ZrWVN2 [Cc, #9] by GGA-PBEsol → bulk modulus 288 GPa
CsZnInF6 [P312] by SevenNet-l3i5 (machine-learned potential) → bulk modulus 29 GPa
Ir5ZnAl4 [P4/mmm, #123] by GGA-PBEsol → bulk modulus 245 GPa
PdNiSi2 [Pmm2] by GGA-PBEsol → bulk modulus 179 GPa
Mg2Be4S3Se3 [P3m1] by HSE → bulk modulus 73 GPa
MgAgSeSO6 [Cm, #8] by GGA-PBEsol → bulk modulus 53 GPa
MgTiTa [P4/nmm, #129] by MACE-MPA-0 (machine-learned potential) → bulk modulus 73 GPa
Ba2SrAu [P4/mmm] by PET-MAD-S 1.6 (machine-learned potential) → bulk modulus 17 GPa
InAl3B2Sb6 [P3m1, #156] by PET-OMat-S (machine-learned potential) → bulk modulus 53 GPa
RhNi2Sn [P4/mmm, #123] by MACE-MPA-0 (machine-learned potential) → bulk modulus 176 GPa
Fe2Pt3Mn [C2/m] by GGA-PBEsol (remark: not the ground state) → bulk modulus 205 GPa
YGaF6 [Fm-3m, #225] by PET-MAD-S 1.6 (machine-learned potential) → bulk modulus 94 GPa
CdHg2MgSSe3 [Pm, #6] by PET-OMat-S (machine-learned potential) → bulk modulus 45 GPa
Mg4STe3 [Amm2] by GGA-PBEsol → bulk modulus 40 GPa
NaAgTe [F-43m, #216] by GGA-PBEsol → bulk modulus 37 GPa
B7P4Sb3 [R3m, #160] by GGA-PBEsol → bulk modulus 133 GPa
MgIrNi2C [P4/mmm, #123] by GGA-PBEsol → bulk modulus 214 GPa
LuAgO [P4/nmm, #129] by HSE → bulk modulus 74 GPa
Mn2CoAl [P4mm, #99] by GGA-PBEsol (remark: doubtful) → bulk modulus 192 GPa
Be2ZnCdSe4 [Pm, #6] by PET-OMat-S (machine-learned potential) → bulk modulus 58 GPa
Ba4SeSH4 [Cmmm, #65] by GGA-PBEsol → bulk modulus 39 GPa
TlCaRhI6 [P312] by GGA-PBEsol → bulk modulus 16 GPa
calcite-type gallium orthoborate [R-3c, #167] by GGA-PBEsol → bulk modulus 203 GPa
Ag5InF8 [C2/m, #12] by PET-MAD-S 1.6 (machine-learned potential) → bulk modulus 51 GPa
silver gallium disulfide [Cc, #9] by r²SCAN → bulk modulus 69 GPa; vs measured: AgGaS2 (I-42d): bulk modulus = 72.2 GPa (average of published measurements)
CsRbCd2P2 [P-3m1] by PET-OMat-S (machine-learned potential) → bulk modulus 27 GPa
Ga3BNAs3 [Pmm2] by GGA-PBEsol → bulk modulus 101 GPa
MgVI3Br [C2/m] by rVV10 → bulk modulus 21 GPa
InAsS4 [I-4] by PET-OMAD-S+D3(BJ) (machine-learned potential) (remark: doubtful: it relaxed to a cell whose proportions differ from the given one's by over 8%) → bulk modulus 25 GPa
Sr2IrH5 [I4mm, #107] by MACE-MPA-0 (machine-learned potential) → bulk modulus 48 GPa
Ca2Pd4SiGeAs2 [Amm2, #38] by GGA-PBEsol → bulk modulus 104 GPa
Sr2PdGa3 [Pmm2, #25] by GGA-PBEsol (remark: doubtful: it relaxed to a cell whose proportions differ from the given one's by over 8%) → bulk modulus 46 GPa